Computed values

crystal & symmetry & case & experiment & theory & remark & calculated min. direct gap [eV] \\
\hline
Cs$_{2}$Ag$_{2}$TiS$_{4}$ & P4$_{2}$/mcm, no. 132 & geometry from r2SCAN plus rVV10 nonlocal correlation & - & TASK & - & 2.30 \\
Cs$_{2}$SnP$_{2}$Se$_{6}$ & P2$_{1}$/c, no. 14 & geometry from r2SCAN plus rVV10 nonlocal correlation & band gap = 2.06 eV (monoclinic) & LC-ωPBE & - & 7.42 \\
CsCuS$_{6}$ & P$\bar{1}$, no. 2 & geometry from r2SCAN plus rVV10 nonlocal correlation & band gap = 2.2 eV & B3LYP & it relaxed far from the starting structure & 2.40 \\
Tm2CdS4 & Fd-3m & on the r2SCAN structure & optical gap = 2.4 eV (spinel, approximate, optical absorption) & HISS & 4f levels left out & 2.64 \\
MoBr3 & Pmmn & - & - & HSEsol & - & 2.68 \\
CdCl$_{2}$ & R$\bar{3}$m, no. 166 & - & band gap = 6.4 eV (single crystal, near-normal-incidence reflectance) & HSEsol & - & 5.11 \\
Ba$_{2}$GdInSe$_{5}$ & Cmc2$_{1}$, no. 36 & - & band gap = 2.24 eV (diffuse reflectance) & PBE0 & - & 2.75 \\
Ti$_{3}$O$_{5}$(OH)$_{2}$ & C2/m, no. 12 & geometry from r2SCAN plus rVV10 nonlocal correlation & Ti3O5(OH)2 (layered trititanate, C2/m): band gap = 3.65 eV (nanostructure, UV-vis diffuse reflectance) & TASK & - & 3.95 \\
Nd4InSbS9 & P43212 & - & - & HSE06+D3 & 4f levels left out & 3.04 \\
chalcopyrite ZnSiP$_{2}$ & - & - & smallest direct gap = 2.96 eV (chalcopyrite, 298 K, at Gamma) & DFT-HSE06 & - & 2.00 \\
BaHgS2 & Pmc21 & on the r2SCAN+rVV10 structure & - & TASK & - & 1.91 \\
half-Heusler ZrNiSn & F$\bar{4}$3m, no. 216 & r2SCAN-optimized structure & smallest direct gap = 1.0 eV (half-Heusler, single crystal, optical reflectivity with Kramers-Kronig analysis) & r2SCANh & - & 1.52 \\